Na₃BSe₃ (P2₁/c) was studied in HSE06 hybrid DFT, where its calculated least direct gap equals 3.29 eV, its density equals 3.19 g/cm³ and its energy above competing phases equals 15 meV/atom. Within HSE06 hybrid DFT, Te4Se (P3121) is found to have a calculated least direct gap of 0.83 eV. B₂P₂H₁₀ (P1) was studied in HSE06 hybrid DFT, where its calculated least direct gap equals 6.65 eV. Experiment gives MgAl2S4 (Pnma) a band gap of 4.33 eV (single crystal, 13 K, optical absorption). magnesium thioaluminate (Cmcm) was studied in HSE06 hybrid DFT, where its calculated least direct gap equals 4.10 eV. bismuth diselenide (C2/m) was studied in HSE06 hybrid DFT, where its calculated least direct gap equals 1.30 eV. Within r2SCAN meta-GGA, BeSiB₂O₆ (Fdd2) is found to have a calculated least direct gap of 7.29 eV. Within HSE06 hybrid DFT, NaAcS₂ (I4₁/amd) is found to have a calculated least direct gap of 3.67 eV and a calculated band gap with spin-orbit coupling of 3.49 eV. Within HSE06 hybrid DFT, InRhS3 (R3c) is found to have a calculated least direct gap of 1.11 eV.